Sn₂HfS₄Se₂ [C2/m] by HSEsol → calculated minimum direct band gap 1.441 eV
LiTaS3 [R3c] by HSE06 → calculated minimum direct band gap 1.727 eV
Hg3HfSe2Br6 [P21/c], +3.38% shear strain between [100] and [010] by r²SCAN50 → calculated minimum direct band gap 5.702 eV
ordered Hg₀.₈Zn₀.₂S₀.₈Se₀.₂ [R3m] by HSE06 → calculated minimum direct band gap 0.661 eV
ordered NaNbSe₁.₅S₀.₅ [P3m1] by WC → calculated minimum direct band gap 1.098 eV
ordered Zr₀.₅Ti₁.₅Pd₂InSb [C2] by HSE06 → calculated minimum direct band gap 0.702 eV, hole effective mass (harmonic mean over directions) 0.767 m0
PtS₂Cl₆ [P-1], 4 GPa by B3PW91 → calculated minimum direct band gap 3.333 eV
SrCaSn4O10 [P1] by HSE06 → calculated minimum direct band gap 3.517 eV
ordered YGa₀.₅Al₀.₅N₂ [C2/m], under uniaxial strain of +1% in the [010] direction, other dimensions fixed by TASK → calculated minimum direct band gap 2.703 eV
SrCF [C2/m] by evGW0@r²SCAN → calculated minimum direct band gap 6.851 eV
AlAuSe₂ [R-3m] by B1WC → calculated minimum direct band gap 2.676 eV
ordered GaI₀.₅Br₀.₅ [C2/m], -2.4% biaxial strain parallel to (001) by vdW-DF-C09 → calculated minimum direct band gap 0.792 eV
InY₃S₆ [Cmc2₁], uniaxial strain ∥ [100]: -1.5% by HSE06 → calculated minimum direct band gap 3.140 eV, total energy per atom referenced to zero strain 2.081 meV per atom, axial stress under uniaxial loading (tensile positive) -1.822 GPa
BaSnO3 [R-3], at 5 GPa by DD-RSH-CAM → calculated minimum direct band gap 6.392 eV [experiment: BaSnO3 (cubic perovskite, Pm-3m) at ambient pressure: smallest direct gap 3.5 eV (approximate)]
Rb₂SeBr₆ [Fm-3m], lattice parameters set to Rb₂SeCl₆ values by TASK → calculated minimum direct band gap 2.592 eV
C₆H₁₀INO₂ [P-1], 2 GPa by DD-r²SCANH → calculated minimum direct band gap 6.412 eV
SnBePAs [Cc] by HSE06 → calculated minimum direct band gap 1.534 eV, modulus of rigidity (Hill average) 51.83 GPa, aggregate Young's modulus Y (VRH) 126.3 GPa, νH 0.218, polycrystalline longitudinal sound velocity 5.561 km/s, shear sound speed (polycrystalline) 3.339 km/s
NaBrF₂ [R-3m], 5 GPa by PBEsol+D3 → calculated minimum direct band gap 0.985 eV
SnPb₂Mg₂Se₅ [I4/mmm], 2 GPa by r²SCAN → calculated minimum direct band gap 0.328 eV
Ca5B3O9F [Cm] by HSEsol → calculated minimum direct band gap 5.852 eV, 50th-percentile optical transition energy 12.21 eV
cubic caesium lead bromide [Pm-3m] by GW (G₀W₀@LDA) → calculated minimum direct band gap 2.645 eV
cubic SnK₂I₆ by HSE03 → calculated minimum direct band gap 0.615 eV
Ba2CaMoO6 [I4/m] by HSE06 → calculated minimum direct band gap 3.609 eV
NaNCO [R3m], 12 GPa by HSE06@PBE → calculated minimum direct band gap 6.364 eV
ordered Ga₀.₅In₀.₅P₀.₅As₀.₅ [Pmm2], 0.5 GPa by GW (G₀W₀@HSE06) → calculated minimum direct band gap 1.398 eV
CuAlS2 [P42/m], on the lattice of CuAlSe2 by PBE0-1/3 → calculated minimum direct band gap 5.925 eV [experiment: unstrained CuAlS2 (chalcopyrite, I-42d): band gap 3.5 eV (direct)]
TiAg₂S₃ [Cmc2₁], lattice parameters set to Ag₂GeS₃ values by SCAN → calculated minimum direct band gap 0.982 eV
wurtz-stannite Cu₂MgSiS₄, -1% biaxial strain parallel to (001) by HSE06 → calculated minimum direct band gap 3.147 eV [experiment: unstrained Cu2MgSiS4 (Pmn21): band gap 3.2 eV (powder, UV/Vis/NIR diffuse reflectance)]
ordered Zr₀.₇₅Hf₀.₂₅O₂ [Pmm2], strained +1.5% in shear between [100] and [010] by rev-vdW-DF2 → calculated minimum direct band gap 4.162 eV
silicon(IV) oxide [I4₁/amd] by HSE06 → calculated minimum direct band gap 9.252 eV, E − E(Pa-3) -345.6 meV per atom [experiment: SiO2 (P42/mnm): optical gap 8.75 eV (single crystal, 290 K, optical absorption threshold)]
CdSiBr6 [R-3] by DD-r²SCANH → calculated minimum direct band gap 2.711 eV
GaBPAs [R3m] by GW (G₀W₀@r²SCAN) → calculated minimum direct band gap 2.086 eV